## C6 Hf1 Si3 Ti2 (P31m, trigonal)
PBE results
longitudinal speed of sound in a polycrystal: 7.501 km/s
transverse speed of sound in a polycrystal: 3.950 km/s
elastic Debye temperature: 570.5 K

## cubic antiperovskite Ca3PbO
MACE-MPA-0 (machine-learned potential) results
longitudinal speed of sound in a polycrystal: 4.706 km/s
transverse speed of sound in a polycrystal: 2.882 km/s
elastic Debye temperature: 330.1 K

## zinc blende GaAs (F-43m, cubic)
PET-MAD-S 1.6 (machine-learned potential) results
longitudinal speed of sound in a polycrystal: 4.711 km/s
transverse speed of sound in a polycrystal: 2.781 km/s
elastic Debye temperature: 323.4 K
measured: longitudinal speed of sound 5.24 km/s, transverse speed of sound 3.35 km/s (300 K), Debye temperature 345 K (calorimetric, low-temperature T^3 limit of the heat capacity)

## Al1 As6 Ga4 In1 (C222, orthorhombic)
PET-MAD-S 1.6 (machine-learned potential) results
longitudinal speed of sound in a polycrystal: 4.700 km/s
transverse speed of sound in a polycrystal: 2.710 km/s
elastic Debye temperature: 311.8 K

## AlGa5P2As4 (P1)
PET-OMat-S (machine-learned potential) results
longitudinal speed of sound in a polycrystal: 5.176 km/s
transverse speed of sound in a polycrystal: 3.035 km/s
elastic Debye temperature: 353.6 K

## cubic perovskite BaSnO3
optB88-vdW results
remark: doubtful
longitudinal speed of sound in a polycrystal: 6.252 km/s
transverse speed of sound in a polycrystal: 3.711 km/s
elastic Debye temperature: 501.6 K
measured: longitudinal speed of sound 6.37 km/s (at 95% of full density, at room temperature, by ultrasonic pulse-echo, on a polycrystal), transverse speed of sound 3333 m/s (cubic, single crystal, 298 K), Debye temperature 497 K (cubic, single crystal, calorimetric)

## zinc blende InP
r²SCAN results
longitudinal speed of sound in a polycrystal: 4.926 km/s
transverse speed of sound in a polycrystal: 2.702 km/s
elastic Debye temperature: 303.6 K
measured: longitudinal speed of sound 5.13 km/s (zincblende, 300 K), transverse speed of sound 3.1 km/s (zincblende, 300 K), Debye temperature 321 K

## Co1 Mn2 Ni1 (P4/mmm, tetragonal)
PBEsol results
longitudinal speed of sound in a polycrystal: 6.062 km/s
transverse speed of sound in a polycrystal: 3.274 km/s
elastic Debye temperature: 481.7 K